{"compound": "Cs2AgInCl6 double perovskite", "method": "r2SCAN meta-GGA", "mean atomic volume [Å³ per atom]": 29.1, "experiment": "volume 28.68 Å³/atom (213 K, diffraction)"}
{"compound": "NiPS3", "space_group": "C2/m", "system": "[100] axis strained uniaxially by -1%", "method": "PBE+D3(BJ)", "largest atomic spin magnetic moment [Bohr magnetons]": 1.074, "strain energy [meV atom⁻¹]": 0.840, "uniaxial tensile stress (negative in compression) [GPa]": -1.424, "experiment": "unstrained NiPS3 (monoclinic layered honeycomb, C2/m): ordered moment 1.05 μB (for Ni, quoted from earlier experiment)"}
{"compound": "Pd2InSb", "space_group": "Pmn21", "method": "MS2", "calculated energy gap [eV]": 0.00}
{"compound": "Mn2FeCo", "space_group": "P4/mmm", "system": "-1% uniaxial strain along [001]", "method": "GGA-PBEsol", "total density of states (TDOS) at E_F [states/eV per atom]": 0.880, "average Fermi velocity [10⁵ m/s]": 2.431, "spin polarisation of the electronic states near the Fermi level [%]": 74.30, "largest atomic spin magnetic moment [Bohr magnetons]": 2.308, "strain energy [meV atom⁻¹]": 0.604, "uniaxial tensile stress (negative in compression) [GPa]": -1.774}
{"compound": "TaP", "space_group": "P63/mmc", "system": "under 5 GPa pressure", "method": "GGA-PBEsol", "lowest q = 0 optical phonon frequency ν_opt (minus sign if imaginary) [1/cm]": 153.4}
{"compound": "BaPb2As2O8", "space_group": "P1", "system": "+1% (010) biaxial strain", "method": "GLLB-SC", "orientationally averaged effective hole mass (harmonic average) [m_e]": 1.850}
{"compound": "GaSe", "system": "sheet, -1.5% in-plane uniaxial strain perpendicular to the shortest lattice vector", "method": "r2SCAN+D3(BJ)-ATM", "lowest q = 0 optical phonon frequency ν_opt (minus sign if imaginary) [1/cm]": 57.52}
{"compound": "trigonal Se", "space_group": "P3221", "system": "[11-20] axis strained uniaxially by +0.8%", "method": "optB88-vdW", "strain energy [meV atom⁻¹]": 0.096, "uniaxial tensile stress (negative in compression) [GPa]": 0.123}
{"compound": "ordered W0.5Mo0.5As0.5P0.5", "space_group": "Pmm2", "method": "optB88-vdW", "density of states N(E) averaged over approximately E_F ± 0.4 eV [states/eV per atom]": 0.465}
{"compound": "hcp Pt", "space_group": "P63/mmc", "method": "GGA-PBE", "mean atomic volume [Å³ per atom]": 15.8, "experiment": "Pt (Fm-3m): volume 15.09 Å³/atom (diffraction)"}
{"compound": "Sc2AlN3", "space_group": "C2/m", "system": "C2/m ordered phase, 39% dissimilar pairs", "method": "GGA-PBE", "remark": "doubtful: it includes the strain energy of another functional's geometry", "formation energy per atom [eV/atom]": -1.59}
{"compound": "ordered In0.625Ga0.375P0.375Sb0.625", "space_group": "Pm", "system": "-1.2% (100) biaxial strain", "method": "r2SCAN meta-GGA", "mean atomic volume [Å³ per atom]": 28.7}
{"compound": "ordered Ga0.5Al0.5", "space_group": "Cm", "method": "rev-vdW-DF2", "density of states N(E) averaged over approximately E_F ± 0.2 eV [states/eV per atom]": 0.392}
{"compound": "CaMg2Bi2", "space_group": "P-3m1", "system": "[0001] axis strained uniaxially by +1.5%", "method": "r2SCAN meta-GGA", "m_e* [m_e]": 0.07}
{"compound": "Mn3PtN", "space_group": "R-3m", "system": "under 4 GPa pressure", "method": "GGA-PBEsol", "mean atomic volume [Å³ per atom]": 10.6, "experiment": "Mn3PtN (Pm-3m) at ambient pressure: volume 12.53 Å³/atom (diffraction)"}
{"compound": "La2TiBiO6", "space_group": "P4/mmm", "method": "AM05+U", "net magnetization [μ_B/atom]": 0.07}
{"compound": "TiSi2GeO8", "space_group": "P-1", "system": "using the SnSi2GeO8 cell parameters", "method": "DFT-LDA", "remark": "doubtful", "m_e* [m_e]": 1.98}
{"compound": "2H-AlP", "method": "GGA-PBEsol", "orientationally averaged effective hole mass (harmonic average) [m_e]": 0.428}
{"compound": "KInP2S7", "space_group": "C2", "system": "-1.5% (001) biaxial strain", "method": "GGA-PBEsol", "distance from potassium to the furthest atom in its first coordination sphere [Å]": 3.480, "strain component in the direction normal to (001) [%]": 1.307}
{"compound": "Li6PBi", "space_group": "P-6m2", "system": "+1.5% (0001) biaxial strain", "method": "PBE0", "calculated E_g (direct) [eV]": 2.252}
{"compound": "SnSi4Ge5", "space_group": "R3m", "system": "-1.5% biaxial strain in the (10-10) plane", "method": "PET-OMat-S (machine-learned potential)", "strain energy [meV atom⁻¹]": 4.898, "⟨σ_∥⟩ (tension positive) [GPa]": -2.275}
{"compound": "NbFe6Ge6", "space_group": "P6/mmm", "method": "optB88-vdW", "calculated energy gap [eV]": 0.00}
{"compound": "hexagonal-diamond Ge", "space_group": "P63/mmc", "method": "PET-OMat-S (machine-learned potential)", "lowest q = 0 optical phonon frequency ν_opt (minus sign if imaginary) [1/cm]": 48.76}
{"compound": "HfCoNiSi2", "space_group": "I-4m2", "method": "GGA-PBEsol", "net magnetization [μ_B/atom]": 0.09}
{"compound": "CdSe5", "space_group": "Pmn21", "method": "PBE+D3(BJ)", "formation energy per atom [eV/atom]": 0.06}
{"compound": "CoGe", "space_group": "P63/mmc", "method": "PET-OMat-S (machine-learned potential)", "B_0 [GPa]": 154}
{"compound": "ordered Sn0.5GeSi1.5N4", "space_group": "Pm", "system": "-1.2% (010) biaxial strain", "method": "r2SCAN meta-GGA", "remark": "without LO-TO splitting", "highest Γ-point phonon frequency [1/cm]": 1053}
{"compound": "MnTaP2", "space_group": "P-3m1", "method": "MACE-MPA-0 (machine-learned potential)", "lowest q = 0 optical phonon frequency ν_opt (minus sign if imaginary) [1/cm]": 145.5}
{"compound": "RuZrMo4N6", "space_group": "P3m1", "method": "GGA-PBE", "D_calc [g/cc]": 8.765, "average nearest-neighbor distance ⟨d_NN⟩ [Å]": 2.158, "lattice parameter along the a axis [Å]": 2.909, "c lattice constant [Å]": 17.06, "⟨d⟩ from the Ru site to its 6 NNs [Å]": 2.168}
{"compound": "ScIn2P2As", "space_group": "P-6m2", "method": "PBE+D3(BJ)", "mean atomic volume [Å³ per atom]": 27.2}
{"compound": "ordered Hf0.5Ti0.5S2", "system": "sheet, biaxial in-plane strain ε = +1%", "method": "HSE06 hybrid DFT", "calculated energy gap [eV]": 1.37}
{"compound": "TlFeO3", "space_group": "R-3c", "system": "spins alternating (0001) planes", "method": "rVV10", "net magnetization [μ_B/atom]": 0.00}